With PBEsol, we obtain for rock-salt SrS [Fm-3m] (+2.4% biaxial strain in the (001) plane) (remark: doubtful) an electron band mass of 0.42 m_e.

Calculations on tetragonal ordered AlP0.5Sb0.5 [No. 115] (+1.5% strain along [001], no Poisson relaxation) with WC (remark: doubtful) yield an electron band mass of 0.27 m_e.

Calculations on tetragonal Bi2O2Se [No. 139] (biaxially strained by +0.75% in the (001) plane) with PBEsol yield an electron band mass of 0.15 m_e. In the lab, unstrained Bi2O2Se (body-centred tetragonal, I4/mmm) shows an electron mass of 0.14 m_e (single crystal, in the basal plane, 10 K, ARPES).

With PBEsol, we obtain for orthorhombic ordered Si0.75Ge0.25O2 [No. 71] an electron band mass of 0.42 m_e.